First-principles data

Ba2SrV2O8 (space group R-3m) by r²SCAN → volume per atom 15.4 Å³/atom
Pt3Ca2 (space group R-3m) by r²SCAN → volume per atom 21.0 Å³/atom
Ti2ScCl6 (space group C2) by r²SCAN+U+rVV10 → volume per atom 22.5 Å³/atom
Rb2Te3 (space group Immm) by r²SCAN+rVV10 → volume per atom 39.0 Å³/atom [lab value: Rb2Te3 (Pnma): volume 40.83 Å³/atom (diffraction)]
Ba3PBr3 (space group P2/m) by r²SCAN → volume per atom 41.0 Å³/atom
CsIn3As2Te2 (space group I-4m2) by r²SCAN+rVV10 → volume per atom 33.6 Å³/atom
AuRbSe2 (space group C2/m) by HSE06 → volume per atom 34.5 Å³/atom
Hg5K6O8 (space group C2/m) by r²SCAN → volume per atom 21.4 Å³/atom
Ta3Co2SiC (space group Fd-3m) by r²SCAN → volume per atom 12.8 Å³/atom
HfOSe (space group P4/nmm) by vdW-DF-cx → volume per atom 14.5 Å³/atom
WZrTe (space group P4/nmm) by r²SCAN+rVV10 → volume per atom 22.0 Å³/atom
GdPd2Si2 (space group I4/mmm) by PBE → volume per atom 17.4 Å³/atom
ReTiBa2O6 (space group Cmcm) by r²SCAN+U → volume per atom 13.0 Å³/atom
Zr3Ca2O8 (space group Pm) by r²SCAN → volume per atom 13.0 Å³/atom
SnBa2OS3 (space group Ama2) by r²SCAN+rVV10 → volume per atom 26.8 Å³/atom
BiAsPoSe2 (space group P2_1/c) by r²SCAN+rVV10 → volume per atom 29.9 Å³/atom
KVO2 (space group I-42d) by PBE → volume per atom 16.1 Å³/atom
RuLuB2 (space group Pnma) by r²SCAN → volume per atom 11.9 Å³/atom [lab value: volume 11.93 Å³/atom (diffraction)]
TiRa2PoO6 (space group Imm2) by r²SCANh → volume per atom 15.6 Å³/atom
MgB2O4 (space group C2221) by r²SCAN → volume per atom 8.3 Å³/atom
AuCs (space group Cmcm) by HSEsol → volume per atom 38.9 Å³/atom [lab value: AuCs (Pm-3m): volume 38.60 Å³/atom (293 K, diffraction)]
L10 NiPd (space group P4/mmm) by r²SCAN → volume per atom 12.9 Å³/atom
Co3Ni2Mg5O9 (space group Pmm2) by r²SCAN → volume per atom 9.3 Å³/atom
AlO(OH) (space group Cmc21) by r²SCAN → volume per atom 8.0 Å³/atom [lab value: volume 8.16 Å³/atom (diffraction)]